Q: What does r2SCAN+DMFT at 600 K with U = 6.8 eV and a fixed double counting give for NiAs-type FeSb (u: 6.8, double counting: fixed, kelvin: 600)?
A: The relative DMFT spectral weight of the magnetic ions at the poorer gap edge (taken as 0 for no gap or a gap set by a wide band) is 0.00 %.

Task: estimate the r2SCAN+rVV10 result for the (111) surface of In2SnTe (I-42d).
Answer: surface energy σ 0.56 J m⁻²

Q: What does hybrid DFT (HSE06) give for tetragonal Au₂GaBO₄ (I-4, no. 82)?
A: The theoretical minimum vertical gap between the valence and conduction bands is 0.73 eV.

Task: estimate the r2SCAN+U result for double perovskite Ba₂NiMoO₆ (Fm-3m, no. 225).
Answer: theoretical density 6.64 g/cm^3 and energy above the convex hull of competing phases -23 meV/atom

Task: estimate the r2SCAN+rVV10 result for antiperovskite Sr3SbN (Pm-3m).
Answer: enthalpy of formation -1.17 eV/atom

Task: estimate the hybrid DFT (HSE06) result for monoclinic Tl₂Ag₂ThSe₄ (C2/m, no. 12).
Answer: theoretical energy gap 1.63 eV

Q: What does r2SCAN+rVV10 give for NaSrTeF (P4/nmm)?
A: The enthalpy of formation is -2.48 eV/atom.

Q: What does r2SCAN+U give for Pb8Ti8O23 (Pm)?
A: The volume is 13.3 Å3/atom.

Q: What does r2SCAN+rVV10 give for orthorhombic InAsTe (Pnma, no. 62)?
A: The compression modulus is 23 GPa.

Task: estimate the DFT (r2SCAN) result for trigonal ThTi₂O₆ (P-31m, no. 162).
Answer: magnetic moment 0.00 μ_B/atom

Task: estimate the r2SCAN+U result for CaFe3Ti4O12 (Im-3) (remark: not an altermagnet).
Answer: current spin polarization along the optimal direction 0.00 %, maximum altermagnetic splitting ΔE_max 0.00 eV and average altermagnetic spin splitting 0.000 eV

Q: What does DFT (r2SCAN) give for monoclinic Ag₂HgSiSe₂S₂ (C2, no. 5)?
A: The theoretical energy gap is 0.65 eV.

Q: What does r2SCAN+rVV10 give for hexagonal Ca₂CuZn₂P₃ (P6₃/mmc, no. 194)?
A: The theoretical energy gap is 0.40 eV.

Task: estimate the DFT (r2SCAN) result for the (110) surface of Ti4O3N (Pm-3m) (remark: perhaps lowered by a distortion).
Answer: surface energy σ 1.58 J m⁻²

Task: estimate the DFT (r2SCAN) result for the (311) face of ZB GaAs.
Answer: surface energy σ 0.90 J m⁻²
When GaAs (F-43m) is measured, the surface energy is 0.87 J/m² ((110) face, fracture energy, fracture experiments).

Task: estimate the r2SCAN+rVV10 result for triclinic RbSeS₄ (P-1, no. 2).
Answer: compression modulus 14 GPa

Q: What does DFT (r2SCAN) give for orthorhombic Th₂B₂C₃ (Pnnm, no. 58)?
A: The magnetic moment is 0.00 μ_B/atom.

Q: What does DFT (r2SCAN) give for cubic ScNbFe₄ (F-43m, no. 216)?
A: The maximum local magnetic moment is 2.48 μB, the magnetic polarization J is 0.99 T and the absolute spin polarisation at the Fermi level is 18 %.
In experiments on Sc0.5Nb0.5Fe2 (alloy, P63/mmc), the saturation moment per atom is 0.1433 μB (4 K, magnetometry).

Task: estimate the DFT (r2SCAN) result for cubic Y₃Ni₆Al₂ (Im-3m, no. 229).
Answer: volume 15.9 Å3/atom
As measured, Y3Ni6Al2 (Im-3m) has a volume of 16.10 Å³/atom (diffraction).

Q: What does r2SCAN+U give for Fe7(AsO4)6 (P-1)?
A: The compression modulus is 102 GPa.

Task: estimate the AFQMC on the volume (with the RPA's size correction) result for chalcopyrite AgGaSe2 (I-42d).
Answer: AFQMC bulk modulus 59.7 GPa, volume from auxiliary-field quantum Monte Carlo 24.50 Å3/atom and auxiliary-field quantum Monte Carlo correction to the volume -1.5 %
When it is measured, the bulk modulus is 65 GPa (chalcopyrite) and the volume is 24.26 Å³/atom (diffraction).

Task: estimate the r2SCAN+rVV10 result for SbI3Br2Cl6 (P-1).
Answer: magnetic moment 0.00 μ_B/atom

Q: What does DFT (r2SCAN) give for monoclinic NaCuO₂ (C2/m, no. 12)?
A: The theoretical density is 4.34 g/cm^3, the energy above the convex hull of competing phases is -83 meV/atom and the E_coh is 3.81 eV/atom.

Task: estimate the DFT (r2SCAN) result for Be2TeSe (R3m).
Answer: shear elastic modulus 48 GPa and Young's modulus E 116 GPa

Q: What does DFT (r2SCAN) give for hexagonal Ti₂AuN (P6₃/mmc, no. 194)?
A: The enthalpy of formation is -1.22 eV/atom.

Q: What does UppASD on a fit to orders in HSE06 give for Sr3Fe2O5 (Immm) (remark: near the ordering temperature)?
A: The highest magnon frequency at room temperature is 10.5 THz.

Q: What does GW (G₀W₀@r2SCAN) give for monoclinic Sb₂(SO₃)₂(SO₄) (C2/c, no. 15)?
A: The theoretical energy gap is 6.35 eV.

Q: What does DFT (r2SCAN) give for orthorhombic TiSe (Pnma, no. 62)?
A: The volume is 17.7 Å3/atom.
As measured, TiSe (Pnma) has a volume of 17.56 Å³/atom (diffraction).

Q: What does r2SCAN+DMFT at 600 K with a fixed double counting, paramagnetic give for BaCo2Ge2 (I4/mmm)?
A: The energy gap from paramagnetic DMFT is 0.0 eV, the DMFT mass enhancement is 1.35, the Sommerfeld coefficient γ per formula unit from DMFT is 10.0 mJ/(mol K²), the largest instantaneous local magnetic moment along one axis from DMFT is 1.41 μB and the largest screened local moment along one axis from paramagnetic DMFT is 0.18 μB.

Task: estimate the AFQMC on cohesion (with the RPA's size correction) result for monoclinic HgMoO₄ (C2/c, no. 15).
Answer: AFQMC cohesive energy 4.51 eV/atom and ratio of the correlation contribution to the total cohesive energy 63.6 %

Q: What does r2SCAN+D4 give for orthorhombic ScAsTe (Pnma, no. 62)?
A: The volume is 22.2 Å3/atom.

Task: estimate the the Wannier-Mott model (on r2SCAN's masses and permittivity) result for orthorhombic BaSi2 (Pnma) (remark: by the Wannier-Mott model).
Answer: theoretical exciton binding energy Eb accounted for in the optical band gap 0.05 eV